Simulation summary

orthorhombic Zn₄SSe₂Te in Pmm2, no. 25 / GLLB-SC / hole effective mass (harmonic mean over directions) 0.296 m₀
trigonal LaAl₃O₆ in P3m1, no. 156 / DFT (PBEsol) (remark: doubtful) / hole effective mass (harmonic mean over directions) 1.499 m₀
AgPbLaTeO6 in F-43m / DFT (PBE) (remark: doubtful: the gap is so narrow that the bands may be inverted) / hole effective mass (harmonic mean over directions) 0.697 m₀
orthorhombic Ga₃Al₃NAs₅ in Pmm2, no. 25, +0.8% isotropic strain within the (001) plane / DFT (PBE) / hole effective mass (harmonic mean over directions) 0.144 m₀ / ΔE vs. the undeformed cell 0.978 meV per atom / average in-plane stress (σxx + σyy)/2 (tensile > 0) 0.922 GPa
ilmenite-type lithium metatantalate / DFT-LDA / hole effective mass (harmonic mean over directions) 1.654 m₀
monoclinic Cs₂AlGaS₄ in C2, no. 5, +2.4% isotropic strain within the (001) plane / rev-vdW-DF2 (remark: doubtful) / hole effective mass (harmonic mean over directions) 2.554 m₀
trigonal Ga₅Al₃S₈ in P3m1, no. 156 / DFT-LDA / hole effective mass (harmonic mean over directions) 0.493 m₀
trigonal CaMg₂Bi₂ in P3̄m1, no. 164 / DFT-LDA / hole effective mass (harmonic mean over directions) 0.110 m₀; vs experiment: hole mass 0.46 m_e (single crystal, density-of-states mass from room-temperature Seebeck and Hall data)
LaYAlScO6 in R3 / DFT (r2SCAN) (remark: doubtful) / hole effective mass (harmonic mean over directions) 1.972 m₀
TiSiO4 in Pmma, +0.75% biaxial strain in the (001) plane / DFT (PBE) / hole effective mass (harmonic mean over directions) 1.342 m₀ / ΔE vs. the undeformed cell 0.614 meV per atom / average in-plane stress (σxx + σyy)/2 (tensile > 0) 0.653 GPa
rhombohedral LaCuPCl in R3m, no. 160 / DFT (PBE) / hole effective mass (harmonic mean over directions) 1.621 m₀
monoclinic Mg₃Zn₂O₅ in C2/m, no. 12, +3% uniaxial deformation along [001], cell otherwise fixed / DFT (PBEsol) (remark: doubtful) / hole effective mass (harmonic mean over directions) 0.985 m₀
hexagonal ZrSiC₂ in P6₃mc, no. 186, -2.4% isotropic strain within the (0001) plane / DFT (PBEsol) / hole effective mass (harmonic mean over directions) 0.587 m₀ / ΔE vs. the undeformed cell 17.03 meV per atom / average in-plane stress (σxx + σyy)/2 (tensile > 0) -8.770 GPa
orthorhombic BAl₃P₂As₂ in Pmm2, no. 25 / DFT (PBE) / hole effective mass (harmonic mean over directions) 0.286 m₀ / VRH shear modulus G 50.60 GPa / E_VRH 126.6 GPa / Poisson's ratio from the Hill-averaged bulk and shear moduli 0.251 / empirical-model Hv 7.640 GPa
trigonal Cu₂ClBr in P3m1, no. 156 / DFT (r2SCAN) / hole effective mass (harmonic mean over directions) 0.887 m₀
Ge2Si3 in Imm2, +0.5% uniaxial strain along [001] / DFT (r2SCAN) / hole effective mass (harmonic mean over directions) 0.174 m₀ / ΔE vs. the undeformed cell 0.187 meV per atom / applied uniaxial stress (σ > 0 for tension) 0.645 GPa
rhombohedral PbHgTe₂ in R3m, no. 160, +3.6% biaxial (0001) strain at constant perpendicular cell length / DFT-LDA / hole effective mass (harmonic mean over directions) 0.505 m₀
AlBN2 in R3m, +2% biaxial strain in the (0001) plane / TPSS (remark: doubtful) / hole effective mass (harmonic mean over directions) 0.619 m₀
monoclinic Sn₃SiO₈ in C2/m, no. 12, +0.5% isotropic strain within the (001) plane / DFT (r2SCAN) / hole effective mass (harmonic mean over directions) 1.505 m₀ / ΔE vs. the undeformed cell 0.470 meV per atom / average in-plane stress (σxx + σyy)/2 (tensile > 0) 1.665 GPa
rhombohedral Mg₂Zn₃SeTe₄ in R3m, no. 160 / mBJ / hole effective mass (harmonic mean over directions) 0.451 m₀
ZnSnO3 in R32, -1.2% biaxial strain in the (0001) plane / DFT-LDA / hole effective mass (harmonic mean over directions) 1.644 m₀
rhombohedral H₂GeMoO₆ in R3̄, no. 148 / DFT (PBE) / hole effective mass (harmonic mean over directions) 1.017 m₀
rhombohedral InGaO₃ in R3̄, no. 148 / DFT (PBEsol) / hole effective mass (harmonic mean over directions) 1.711 m₀
BaSrTi2O6 in P4/mmm / LDA+U (remark: doubtful) / hole effective mass (harmonic mean over directions) 1.134 m₀
monoclinic Cd₃MgSn₂O₈ in Pm, no. 6, -1% isotropic strain within the (100) plane / DFT (PBEsol) (remark: doubtful) / hole effective mass (harmonic mean over directions) 2.715 m₀
cubic Cs₂PdF₆ in Fm3̄m, no. 225, uniaxial [111] strain of +2% / DFT (PBEsol) (remark: doubtful) / hole effective mass (harmonic mean over directions) 6.026 m₀
tetragonal KLaTi₂O₆ in P4/mmm, no. 123 / DFT (PBE) (remark: doubtful) / hole effective mass (harmonic mean over directions) 1.485 m₀
monoclinic zirconium disulphide (ZrS₂) in P2₁/c, no. 14, -0.8% isotropic strain within the (010) plane / GFN1-xTB (tight binding) / hole effective mass (harmonic mean over directions) 0.753 m₀ / ΔE vs. the undeformed cell 0.591 meV per atom / average in-plane stress (σxx + σyy)/2 (tensile > 0) -0.562 GPa
tetragonal Cu₂ZnHfSe₄ in I4̄, no. 82 / DFT (PBEsol) / hole effective mass (harmonic mean over directions) 0.647 m₀
brannerite-type ZnV2O6 in C2/m, -3.6% uniaxial strain along [010] / DFT (PBEsol) / hole effective mass (harmonic mean over directions) 1.390 m₀ / ΔE vs. the undeformed cell 5.470 meV per atom / applied uniaxial stress (σ > 0 for tension) -3.667 GPa
LiAgB2H8 in P3m1 / DFT (PBEsol) (remark: doubtful) / hole effective mass (harmonic mean over directions) 0.678 m₀
orthorhombic hafnium zirconate (HfZrO₄) in Pmmn, no. 59, +1.6% uniaxial deformation along [100], cell otherwise fixed / DFT (PBEsol) (remark: doubtful) / hole effective mass (harmonic mean over directions) 1.540 m₀